First-principles data

When monoclinic CuMnO<sub>2</sub> (C2/m, No. 12) is calculated with PBEsol (remark: in its own antiferromagnetic order), the total magnetic moment per atom is 0.00 Bohr magnetons per atom.
When YbP (Fm-3m) is calculated with LAK (remark: in its own antiferromagnetic order), the total magnetic moment per atom is 0.00 Bohr magnetons per atom.
We ran vdW-DF-cx on La5Ge3 (P63/mcm) and found that its total magnetic moment per atom is 0.00 Bohr magnetons per atom.
When tetragonal uranium tetraboride (UB<sub>4</sub>) (P4/mbm, No. 127) is calculated with LAK (remark: in its own antiferromagnetic order), the total magnetic moment per atom is 0.00 Bohr magnetons per atom.
When MgCu2-type ZrZn<sub>2</sub> is calculated with HSE06+D3, the total magnetic moment per atom is 0.36 Bohr magnetons per atom. Measurements on it find a saturation moment per atom of 0.04 μB (0 K, sample A).
When L10 FePt (P4/mmm) is calculated with PBE0 (remark: in its own antiferromagnetic order), the total magnetic moment per atom is 0.00 Bohr magnetons per atom. Experimentally, FePt (P4/mmm) has a net moment of 1.7 μB/atom.
When orthorhombic Mn<sub>3</sub>B<sub>4</sub> (Immm, No. 71) is calculated with BLYP, the total magnetic moment per atom is 0.31 Bohr magnetons per atom.
We ran HSE06+D3 on rhombohedral manganese selenophosphate (MnPSe<sub>3</sub>) (R-3, No. 148) (remark: D3 may have made this false; in its own antiferromagnetic order) and found that its total magnetic moment per atom is 0.00 Bohr magnetons per atom.
We ran AM05 on XA-type Fe<sub>2</sub>CoSi and found that its total magnetic moment per atom is 1.21 Bohr magnetons per atom. Experiment gives it a saturation moment per atom of 1.3 μB (polycrystal, 1.8 K, SQUID magnetometry).
We ran r²SCAN on Ni31Si12 (P321) and found that its total magnetic moment per atom is 0.00 Bohr magnetons per atom.
When cubic MnPd (Pm-3m, No. 221) is calculated with OFR2 (remark: in its own antiferromagnetic order), the total magnetic moment per atom is 0.00 Bohr magnetons per atom.
When PdCrO2 (R-3m) is calculated with BLYP (remark: in its own antiferromagnetic order), the total magnetic moment per atom is 0.00 Bohr magnetons per atom.
We ran PBE on monoclinic Gd(NO<sub>3</sub>)(OH)<sub>2</sub> (P2<sub>1</sub>, No. 4) (remark: in its own antiferromagnetic order) and found that its total magnetic moment per atom is 0.00 Bohr magnetons per atom.
When schreibersite (triiron phosphide) is calculated with MS2, the total magnetic moment per atom is 1.50 Bohr magnetons per atom. As measured, it has a saturation moment per atom of 1.35 μB.
We ran BEEF-vdW on tetragonal V<sub>5</sub>Ge<sub>3</sub> (I4/mcm, No. 140) and found that its total magnetic moment per atom is 0.00 Bohr magnetons per atom.
We ran HSE06+D3 on CuSO4 (Pnma) (remark: in its own antiferromagnetic order) and found that its total magnetic moment per atom is 0.00 Bohr magnetons per atom.
When TiBe12 (I4/mmm) is calculated with rVV10, the total magnetic moment per atom is 0.00 Bohr magnetons per atom.
We ran PBE+D3 on HfAu2 (I4/mmm) and found that its total magnetic moment per atom is 0.00 Bohr magnetons per atom.
We ran RPBE on hexagonal EuAuSb (P6<sub>3</sub>/mmc, No. 194) and found that its total magnetic moment per atom is 2.33 Bohr magnetons per atom. In the lab, it shows a saturation moment per atom of 2.28 μB (single crystal, in a saturating field, along c, Isothermal magnetization at 2 K).
When inverse spinel ferrous orthotitanate (Imma, No. 74) is calculated with vdW-DF-cx, the total magnetic moment per atom is 0.03 Bohr magnetons per atom. Experiment gives Fe2TiO4 (spinel, Fd-3m) a saturation moment per atom of 0.0514 μB.
We ran B3LYP on orthorhombic chromium dichloride (CrCl<sub>2</sub>) (Pnnm, No. 58) (remark: in its own antiferromagnetic order) and found that its total magnetic moment per atom is 0.00 Bohr magnetons per atom.
When LiNiPO4 (Pnma) is calculated with HSE06 (remark: in its own antiferromagnetic order), the total magnetic moment per atom is 0.00 Bohr magnetons per atom.
We ran BEEF-vdW on monoclinic cobalt thiophosphate (CoPS<sub>3</sub>) (C2/m, No. 12) (remark: in its own antiferromagnetic order) and found that its total magnetic moment per atom is 0.00 Bohr magnetons per atom.
We ran r²SCAN on CuAl2-type iron hemiboride and found that its total magnetic moment per atom is 1.55 Bohr magnetons per atom. Experiment gives it a saturation moment per atom of 1.27 μB (CuAl2 type).
When orthorhombic cobalt monoboride (CoB) (Pnma, No. 62) is calculated with r2SCAN0, the total magnetic moment per atom is 0.55 Bohr magnetons per atom.
We ran r2SCANh on cubic FeV<sub>2</sub>O<sub>4</sub> (remark: in its own antiferromagnetic order) and found that its total magnetic moment per atom is 0.00 Bohr magnetons per atom. Experimentally, FeV2O4 (Fd-3m) has a saturation moment per atom of 0.279 μB (spinel, 4.2 K).
We ran optB86b-vdW on orthorhombic YGa (Cmcm, No. 63) and found that its total magnetic moment per atom is 0.00 Bohr magnetons per atom.
When tetragonal Nb<sub>5</sub>Ge<sub>3</sub> is calculated with optB88-vdW, the total magnetic moment per atom is 0.00 Bohr magnetons per atom.
We ran optB88-vdW on orthorhombic dicalcium ferrite (Ca<sub>2</sub>Fe<sub>2</sub>O<sub>5</sub>) (Pnma, No. 62) (remark: in its own antiferromagnetic order) and found that its total magnetic moment per atom is 0.00 Bohr magnetons per atom.
We ran r2SCAN+rVV10 on A15 Cr<sub>3</sub>Ga (Pm-3n, No. 223) (remark: in its own antiferromagnetic order) and found that its total magnetic moment per atom is 0.00 Bohr magnetons per atom.
We ran HSEsol on monoclinic Na<sub>7</sub>Co<sub>2</sub>O<sub>6</sub> (C2/c, No. 15) and found that its total magnetic moment per atom is 0.07 Bohr magnetons per atom.
When B2 HoRh is calculated with RPBE (remark: 4f moments left out), the total magnetic moment per atom is 0.00 Bohr magnetons per atom.